According to PBE, KLaHf2O6 (space group P4/mmm) has a polycrystalline shear modulus in the Voigt-Reuss-Hill approximation of 91.92 GPa, a modulus of elasticity (Hill average) of 232.7 GPa, a second-order elastic constant C11 of 318.8 GPa, a second-order elastic constant C12 of 67.48 GPa and a second-order elastic constant C13 of 92.44 GPa.
According to PBEsol, CuRuCo6Ta4 (space group No. 8) has a volume of 13 Å^3/atom.
According to PBE0@PBE, ordered W0.75Mo0.25SeTe (space group No. 25) (-1% uniaxial strain along [001]) has a calculated direct band gap of 1.942 eV.
According to rev-vdW-DF2, NiFeBr4 (space group No. 12) has a volume of 24 Å^3/atom.
At the LDA level, Co4PtSi10 (space group C2/m) (remark: doubtful: it includes the strain energy of another functional's geometry) shows a formation energy of -0.6 eV atom⁻¹.
According to PBE, Sn3Si3C4Ge2 (space group P3m1) (at 10 GPa) has a length of lattice vector a of 3.253 angstrom, a lattice constant c of 20.04 angstrom, a density of 5.732 g/cc, a mean nearest-neighbor separation of 2.101 angstrom, a smallest first-neighbour distance of tin of 2.073 angstrom and a distance from tin to the furthest atom in its first coordination sphere of 3.253 angstrom.
At the LDA+U level, Cd3Sn5O8 (space group No. 99) shows an average DOS within approximately ±0.4 eV of the Fermi level of 0.308 states/eV per atom.
According to GLLB-SC, GaPSe4 (space group I-4) (-1.2% biaxial strain in the (001) plane) has a calculated E_gap of 2.7 eV.
At the PBEsol level, CrNb (space group No. 65) shows a volume of 14 Å^3/atom.
At the PBEsol level, Hf2Pb3C3Sn2 (space group No. 160) (on the lattice of Ge2Pb3C3Sn2) shows an average DOS within approximately ±0.2 eV of the Fermi level of 0.530 states/eV per atom.
At the PBE level, ZnMgSiO4 (space group No. 12) (-3% uniaxial strain along [010], other dimensions held) shows a calculated direct band gap of 3.321 eV.
According to PBEsol, In2AsSb (space group P3m1) (at 4.5 GPa) has a volume of 29 Å^3/atom.
At the Stillinger-Weber (force field) level, ordered HgS0.5Te0.5 (space group No. 156) shows a volume of 29 Å^3/atom.
When InS (Pnnm) is measured, the highest zone-centre phonon is 317.6 cm⁻¹ (single crystal, 300 K, Raman scattering). According to LDA, InS (space group No. 12) (remark: without LO-TO splitting) has a maximum zone-center phonon frequency (no LO-TO splitting) of 299 cm⁻¹.
At the PBEsol level, Sn2V (space group No. 70) shows a formation energy of -0.1 eV atom⁻¹.
According to MACE-MPA-0+D3(BJ) (machine-learned potential), InYN2 (space group No. 129) (-0.75% biaxial strain in the (001) plane) has a volume of 14 Å^3/atom.
According to PET-OMAD-S (machine-learned potential), Pd2SrGe2 (space group No. 139) has a volume of 19 Å^3/atom.
At the PBEsol level, ordered Hf0.25Ti0.75Si (space group No. 11) (P21/m order with 30% unlike pairs) shows an average DOS within approximately ±0.4 eV of the Fermi level of 0.393 states/eV per atom.
According to r²SCAN, WNbTa2C4 (space group No. 187) (-2% biaxial strain in the (0001) plane) has a volume of 11 Å^3/atom.
According to PBEsol, ordered Sc0.8In0.2N (space group No. 71) has a v_t (polycrystal) of 5.183 km/s and a θ_D^el of 757.7 K.
According to PBE, SnGe (space group Fmmm) (+2.25% shear strain between [010] and [100]) (remark: without LO-TO splitting) has a maximum zone-center phonon frequency (no LO-TO splitting) of 192 cm⁻¹.
At the MACE-MPA-0 (machine-learned potential) level, Sn4Ge3Pb3 (space group Imm2) shows a polycrystalline shear modulus in the Voigt-Reuss-Hill approximation of 8.91 GPa, a modulus of elasticity (Hill average) of 24.51 GPa, a Voigt-Reuss-Hill Poisson ratio ν_VRH of 0.376, an aggregate compressional wave velocity V_P of 2.628 km/s, a v_t (polycrystal) of 1.171 km/s and a θ_D^el of 121.9 K.
At the PBE level, Co3ScB2 (space group No. 191) shows an average DOS within approximately ±0.2 eV of the Fermi level of 0.555 states/eV per atom.
According to PBE, NaLiB2O4 (space group I-4) (at 3 GPa) has a volume of 8 Å^3/atom.